Computed values

Calculations on LiSr2CuAs2 (Pmmn) with r2SCAN+rVV10 yield a mean atomic volume of 22.7 Å³ per atom.

Calculations on ordered Sr0.5Ca0.5O (R-3m) with the Bethe-Salpeter equation (on r2SCAN's bands) yield a S_1 exciton binding energy (BSE) of 0.542 eV, an energy offset ΔE of the lowest optically bright exciton from the lowest singlet state of 0.000 meV, a total oscillator strength f_tot of the first bright exciton of 0.87 per nm³, an oscillator strength of the first bright exciton along its strongest polarization direction of 1.3 per nm³ and an energy of the lowest singlet exciton relative to the lowest triplet of 56.6 meV.

Calculations on AlF5Sn (C2/c) with DFT-r2SCAN yield a computed band gap E_g of 4.13 eV.

With DFT-r2SCAN, we obtain for GeIn5Y2 (Pmmm) an enthalpy of formation of -0.50 eV atom⁻¹.

With DFT-r2SCAN, we obtain for FeP4Ru (P21/c) an enthalpy of formation of -0.53 eV atom⁻¹.

Calculations on BaTi2O5 (C2/m) with an independent-particle absorption spectrum (r2SCAN, shifted to HSE06's gap) yield a birefringence at a wavelength of 589 nm of 0.046, a refractive index at 589 nm of 2.25 and a computed energy of the absorption threshold above the fundamental gap of 0.59 eV.

Calculations on AcPtSb (F-43m) with DFT-r2SCAN yield an enthalpy of formation of -1.17 eV atom⁻¹.

With a calculation of effective masses (r2SCAN on HSE06+D3's structure, without spin-orbit coupling), we obtain for AsBr2Sc3Se2 (Immm) an average effective mass of holes of 0.39 m0, an electron effective mass for density of states calculations of 1.73 m0, an effective electron mass m_n* in the direction of lowest mass of 0.30 m0, a largest principal value of the conduction-band effective mass tensor of 4.08 m0, an energy separation to the next conduction band at the CBM of 0.22 eV and a hole DOS mass of 1.06 m0.

With r2SCAN+rVV10, we obtain for GeHg2Se4 (I-4) a m_h* along the heaviest direction of 0.68 m0, a VB1–VB2 splitting at the VBM of 0.00 eV, a closest approach in energy of the next band to the lowest conduction band in the vicinity of the CBM of 1.51 eV and a closest approach in energy of the top valence band to the next lower band around the VBM of 0.00 eV.

With DFT-r2SCAN, we obtain for arsenic(III) oxychloride (P21) a ρ of 2.95 g/cc, an E_compound − E_competing phases of -11 meV per atom and a cohesion energy of 3.43 eV atom⁻¹.

In the lab, CuGaO2 (R-3m) shows a volume of 11.32 Å³/atom (diffraction). Calculations on delafossite CuGaO2 (R-3m) with r2SCAN+rVV10 yield a mean atomic volume of 10.8 Å³ per atom.

With r2SCAN with independent particles and r2SCAN's gap, we obtain for monoclinic nickel diphosphide an electronic contribution to the relative permittivity at the independent-particle level of 21.95 and a spread in the absorption edge across light polarizations of 0.51 eV.